- CsSr2GdSn12O16 (space group P3, No. 143): r2SCAN meta-GGA volume per atom 19.1 Å3/atom
- Ni3B (space group Pnma, No. 62), (120) surface plane, non-spin-polarized: r2SCAN+rVV10 γ_surf 3.09 J/m2
- InAlCl4 (space group P2_12_12_1, No. 19): HSE06 hybrid DFT theoretical minimum direct band gap 4.84 eV, theoretical band-gap energy (incl. SOC) 4.78 eV
- NaLiMgSn2Se4 (space group R3m): HSE06 hybrid DFT theoretical minimum direct band gap 1.36 eV
- Ti30WMo6N39 (space group P1, No. 1): r2SCAN meta-GGA formation energy -1.64 eV per atom
- ZrNb2O7 (space group C2/c, No. 15): HSE06 hybrid DFT theoretical electronic band gap 4.38 eV
- beta-Li3PO4: r2SCAN meta-GGA volume per atom 9.6 Å3/atom; vs lab value: volume 9.72 Å³/atom (diffraction)
- Ac2MgHfTe6 (space group P2_1/c, No. 14): r2SCAN+rVV10 bulk modulus K 53 GPa
- LaBiAl2O6 (space group Cmc2_1, No. 36): r2SCAN meta-GGA electronic dielectric permittivity εel (r2SCAN meta-GGA) 5.03
- Nb3ReOs (space group R-3m, No. 166), (10-10) surface plane: r2SCAN meta-GGA γ_surf 3.06 J/m2
- SrNd2Os3Si9 (space group Cm), (30-1) surface: r2SCAN meta-GGA γ_surf 1.44 J/m2
- Hf3O3N2 (space group Cmc2_1, No. 36), interstitial He atom: r2SCAN meta-GGA He binding energy (one added atom) -0.32 eV, lattice volume expansion due to a single helium interstitial 0.9 Å^3, change in total magnetic moment of the cell on adding one He atom 0.00 Bohr magnetons
- Pt2Ga (space group Pnma): r2SCAN meta-GGA crystallographic density Dx 17.09 g/cc, formation energy ΔEcp relative to the most competing phases -12 meV per atom, E_coh per atom 5.31 eV per atom, DOS at the Fermi level 0.36 per eV per atom
- BaPtSe2 (space group Cmcm, No. 63): r2SCAN+rVV10 G-modulus 18 GPa, elastic modulus 46 GPa
- Ba5Hg3O (space group P4/mmm, No. 123): HSE06 hybrid DFT theoretical electronic band gap 0.00 eV
- SrNb3Br9 (space group P-1, No. 2): r2SCAN meta-GGA electronic dielectric permittivity εel (r2SCAN meta-GGA) 4.34
- In7AlAs8 (space group C2, No. 5), (30-2) surface plane: r2SCAN+rVV10 γ_surf 0.73 J/m2
- CdGe52Te (space group F-43m, No. 216): r2SCANh magnetic moment per atom 0.00 μB/atom
- CaMgHf2O6 (space group R-3): r2SCAN meta-GGA G-modulus 68.5 GPa, elastic modulus 178 GPa
- Pd3Cu3Zn2Al4 (space group P-3m1, No. 164), (11-20) surface plane: r2SCAN meta-GGA γ_surf 1.32 J/m2
- MnFeSi (space group Pnma, No. 62), (112) surface plane: r2SCAN meta-GGA γ_surf 1.95 J/m2
- ScNi4As2 (space group P42/mnm): r2SCAN meta-GGA formation energy -0.61 eV per atom
- Mg4Se3S (space group P-6m2, No. 187): r2SCAN+rVV10 bulk modulus K 71 GPa
- La2PtSe2 (space group Pnma, No. 62): r2SCAN+rVV10 magnetic moment per atom 0.00 μB/atom
- NbTe2Br2 (space group C2/m, No. 12): r2SCAN+D4 formation energy -0.69 eV per atom
- Li2PdH2 (space group I4/mmm): r2SCAN meta-GGA magnetic moment per atom 0.00 μB/atom
- ZnSc5GaAl4O16 (space group C2/m, No. 12): HSE06 hybrid DFT theoretical electronic band gap 4.80 eV
- Os2SnSi3 (space group C2221): r2SCAN meta-GGA formation energy -0.17 eV per atom
- NbTe2 (space group Cmcm, No. 63): optB86b-vdW volume per atom 26.0 Å3/atom; vs lab value: NbTe2 (C2/m): volume 26.20 Å³/atom (diffraction)
- Hf2BP (space group P6_3/mmc, No. 194): r2SCAN meta-GGA crystallographic density Dx 10.27 g/cc, formation energy ΔEcp relative to the most competing phases 122 meV per atom, E_coh per atom 6.64 eV per atom, DOS at the Fermi level 0.25 per eV per atom
- YCo2B2 (space group I4/mmm): r2SCAN meta-GGA crystallographic density Dx 6.46 g/cc, formation energy ΔEcp relative to the most competing phases -48 meV per atom, E_coh per atom 5.72 eV per atom, DOS at the Fermi level 0.30 per eV per atom
- Hf3In2N2 (space group P-3m1, No. 164): r2SCAN meta-GGA volume per atom 16.5 Å3/atom